DFT results

Cd₂OS (P3m1) was studied in DFT (LDA), where its frequency of the lowest Γ-point optical mode (negative values denote imaginary frequencies) equals 36.84 cm-1.
Within DFT (r2SCAN), YMoN3 (Ama2) (-1.5% biaxial strain in the (010) plane) is found to have a theoretical direct gap Eg,dir of 1.722 eV.
Within OFR2, Cu4Ge2SeSTe4 (Cm) is found to have a density of states within about 0.4 eV of the Fermi energy of 0.312 states/eV per atom.
AlB2-type ZrB2 (P6/mmm) (+6.75% shear strain between [11-20] and [1-100]) was studied in hybrid DFT (HSE06) (remark: without LO-TO splitting), where its top zone-centre optical mode equals 892 cm-1.
Ca₂AsCl (P4/mmm) was studied in PET-MAD-S 1.6 (machine-learned potential) (remark: without LO-TO splitting), where its top zone-centre optical mode equals 226 cm-1.
barium palladium aluminum silicide (BaPdAlSi₂) (I4mm) was studied in DFT (r2SCAN), where its density of states within about 0.2 eV of the Fermi energy equals 0.334 states/eV per atom.
Within PET-OMat-S (machine-learned potential), Lu₃TeS₂ (P3̄m1) is found to have a cell volume per atom of 22 Å^3/atom.
Within vdW-DF2, gold indium phosphide (Au₅InP) (P4/mmm) is found to have a density of states within about 0.2 eV of the Fermi energy of 0.414 states/eV per atom.
Measurements on Mg0.5Zn0.5O (alloy, P63mc) find a band gap of 4.5 eV (film). Within B3LYP, ordered Mg₀.₅Zn₀.₅O (P4/mmm) (uniaxial strain ∥ [110]: +3%) is found to have a theoretical direct gap Eg,dir of 4.883 eV.
Within DFT (r2SCAN), vanadium tantalum germanide (VTaGe₄) (P1̄) is found to have a density of states within about 0.4 eV of the Fermi energy of 0.360 states/eV per atom.
Experimentally, unstrained NiSnF6 (R-3) has a volume of 13.18 Å³/atom (diffraction). Within vdW-DF-C09, nickel tin fluoride (NiSnF₆) (R3̄) (uniaxial strain ∥ [0001]: -2%) (remark: doubtful: it relaxed to a cell whose proportions differ from the given one's by over 8%) is found to have a cell volume per atom of 12 Å^3/atom.
Experiment gives BaWO4 (I41/a) a linear thermal expansion coefficient of 23 10⁻⁶/K (single crystal, along c, 298.15 to 573.15 K). Within DFT (r2SCAN), barium tungsten oxide (BaWO₄) (I4₁/amd) (remark: doubtful: two programs disagree under PBEsol) is found to have an orientation-averaged linear thermal expansion coefficient αL(300 K) of 3.738 10⁻⁶/K.
Al₃BP₄ (P4̄m2) was studied in DFT (r2SCAN), where its density equals 2.466 g cm⁻³, its avg. NN distance rNN equals 2.252 Å, its a equals 3.671 Å, its lattice parameter c equals 10.77 Å and its mean Al-site bond distance (CN = 4) equals 2.332 Å.
thallium hafnium bromide (Tl₂HfBr₆) (C2/m) was studied in hybrid DFT (HSE06), where its formation energy per atom equals -1.4 eV per atom.
GaLaSiN (P4/nmm) was studied in PET-OMat-S (machine-learned potential), where its cell volume per atom equals 18 Å^3/atom.
Within PBEsol+SOC, barium ruthenium iron selenide (BaRuFeSe₆) (P312) is found to have a density of states within about 0.2 eV of the Fermi energy of 0.574 states/eV per atom, a highest spin moment of any atom of 1.405 μB and a maximum on-site orbital magnetic moment (absolute value) of 0.094 μB.
Within DFT (r2SCAN), Al₃CuNiPdY₃ (P6̄) is found to have an a of 7.010 Å, a lattice parameter c of 4.019 Å, a density of 5.594 g cm⁻³ and an avg. NN distance rNN of 2.715 Å.
Ba2HfSe4 (I4/mmm) (+0.5% biaxial strain in the (001) plane) was studied in DFT (PBEsol), where its cell volume per atom equals 31 Å^3/atom.
BiSb3Te6 (Pm) was studied in DFT (LDA), where its cell volume per atom equals 31 Å^3/atom.
Within PBEsol+U, Sc₂ZnSeS₃ (Cm) is found to have a theoretical direct gap Eg,dir of 2.212 eV.
Within DFT (r2SCAN), calcium tantalum nitride (Ca₃TaN₃) (Cmcm) (remark: without LO-TO splitting) is found to have a top zone-centre optical mode of 803 cm-1.
Within DFT (r2SCAN), vanadium iron oxide (VFe₃O₆) (R3) (remark: not the ground state; doubtful) is found to have a density of 5.190 g cm⁻³, an avg. NN distance rNN of 1.941 Å, an a of 5.033 Å, a lattice parameter c of 13.76 Å, an average distance between Fe and its 6 nearest neighbours of 2.054 Å and an average distance between V and its 6 nearest neighbours of 1.955 Å.
Within hybrid DFT (HSE06), GaTi₄C₂S (P6̄m2) is found to have a formation energy per atom of -1.2 eV per atom.
Within DFT (PBEsol), lutetium indium vanadium oxide (LuInV₂O₈) (I4̄) is found to have a formation energy per atom of -2.5 eV per atom.